Highest zone-center phonon (calculated without LO-TO splitting), by material and method

### Sr-åkermanite (Sr2MgSi2O7)
| source | value | notes |
|---|---|---|
| r2SCAN | 1007 cm⁻¹ | calculated |
| experiment | 1006 cm⁻¹ | powder, FT-IR absorption in KBr discs |

### La2W3O12 (C2/c)
| source | value | notes |
|---|---|---|
| r2SCAN | 960 cm⁻¹ | calculated |
| experiment | 950 cm⁻¹ | alpha, modulated scheelite-type, powder, 300 K, Raman scattering |

### CaMgSi2O6 (C2/c)
| source | value | notes |
|---|---|---|
| r2SCAN | 1039 cm⁻¹ | calculated |
| experiment | 1074 cm⁻¹ | powder, FTIR absorption peak |

### TbVO4 (I41/amd)
| source | value | notes |
|---|---|---|
| r2SCAN | 915 cm⁻¹ | calculated |
| experiment | 885 cm⁻¹ | Raman |

### triclinic BiNbO4
| source | value | notes |
|---|---|---|
| PBEsol | 862.5 cm⁻¹ | calculated |
| r2SCAN | 885 cm⁻¹ | calculated |
| experiment | 900 cm⁻¹ | powder, Raman scattering at room temperature |

### Ag2SeO3 (P21/c)
| source | value | notes |
|---|---|---|
| r2SCAN | 756 cm⁻¹ | calculated |
| experiment | 757 cm⁻¹ | powder, Raman |

### 1T-VS2
| source | value | notes |
|---|---|---|
| rVV10 | 397.3 cm⁻¹ | calculated |
| LDA | 448.1 cm⁻¹ | calculated |
| r²SCAN+D3(BJ) | 397.2 cm⁻¹ | calculated |
| HSE06+D3(BJ) | 442.9 cm⁻¹ | calculated |
| experiment | 390 cm⁻¹ | powder, 5 K, far-infrared absorption in a CsI pellet |

### MgV2O6 (C2/m)
| source | value | notes |
|---|---|---|
| MACE-MPA-0 (machine-learned potential) | 991.2 cm⁻¹ | calculated |
| HSE06 | 1057 cm⁻¹ | calculated |
| PET-OMat-S (machine-learned potential) | 961.1 cm⁻¹ | calculated |
| r2SCAN | 1015 cm⁻¹ | calculated |
| PBEsol | 1002 cm⁻¹ | calculated |
| experiment | 925 cm⁻¹ | powder, Raman |
| experiment | 922 cm⁻¹ | monoclinic brannerite-type, powder, 300 K, Raman |

### orthorhombic InS
| source | value | notes |
|---|---|---|
| HSEsol | 348 cm⁻¹ | calculated |
| WC | 308.9 cm⁻¹ | calculated |
| PET-MAD-S 1.6 (machine-learned potential) | 340.4 cm⁻¹ | calculated |
| PBEsol | 317.9 cm⁻¹ | calculated |
| PET-OMAD-S (machine-learned potential) | 314 cm⁻¹ | calculated |
| experiment | 317.6 cm⁻¹ | single crystal, 300 K, Raman scattering |

### kesterite Cu2ZnSnSe4
| source | value | notes |
|---|---|---|
| LDA | 227.9 cm⁻¹ | calculated |
| r2SCAN | 225.3 cm⁻¹ | calculated |
| PET-OMat-S (machine-learned potential) | 209.7 cm⁻¹ | calculated |
| PET-OMAD-S+D3(BJ) (machine-learned potential) | 232.3 cm⁻¹ | calculated |
| PBEsol | 221.8 cm⁻¹ | calculated |
| experiment | 236 cm⁻¹ | powder, Raman |

### Na2S5 (Pnma)
| source | value | notes |
|---|---|---|
| r2SCAN | 494 cm⁻¹ | calculated |
| experiment | 488 cm⁻¹ | powder, Raman |

### β-Ag2MoO4
| source | value | notes |
|---|---|---|
| PBEsol | 838 cm⁻¹ | calculated |
| LDA | 842 cm⁻¹ | calculated |
| PBE | 832 cm⁻¹ | calculated |
| HSE06 | 915 cm⁻¹ | calculated |
| PBE0 | 918 cm⁻¹ | calculated |
| experiment | 872 cm⁻¹ | powder, 295 K, micro-Raman |
| experiment | 873 cm⁻¹ | powder, micro-Raman |

### Sm2(CN2)3 (C2/m)
| source | value | notes |
|---|---|---|
| r2SCAN | 2086 cm⁻¹ | calculated |
| experiment | 2023 cm⁻¹ | infrared |

### Rb2PdC2 (P-3m1)
| source | value | notes |
|---|---|---|
| PBEsol | 1823 cm⁻¹ | calculated |
| AM05 | 1817 cm⁻¹ | calculated |
| LDA | 1859 cm⁻¹ | calculated |
| PBE | 1827 cm⁻¹ | calculated |
| r2SCAN | 1862 cm⁻¹ | calculated |
| experiment | 1842 cm⁻¹ | powder, Raman |

### wulfenite (PbMoO4)
| source | value | notes |
|---|---|---|
| rev-vdW-DF2 | 855 cm⁻¹ | calculated |
| PBEsol | 867 cm⁻¹ | calculated |
| PBE | 856 cm⁻¹ | calculated |
| PBE0 | 921 cm⁻¹ | calculated |
| r2SCAN | 884 cm⁻¹ | calculated |
| experiment | 866 cm⁻¹ | powder, Raman |
| experiment | 876 cm⁻¹ | tetragonal wulfenite, powder, Raman spectroscopy |

### SiO2 (P3121)
| source | value | notes |
|---|---|---|
| PBE | 1139 cm⁻¹ | calculated |
| r2SCAN | 1163 cm⁻¹ | calculated |
| LDA | 1145 cm⁻¹ | calculated |
| PBEsol | 1134 cm⁻¹ | calculated |
| SevenNet-l3i5+D3(BJ) (machine-learned potential) | 1123 cm⁻¹ | calculated |
| experiment | 1157 cm⁻¹ | 1.5 K, infrared reflectivity fit |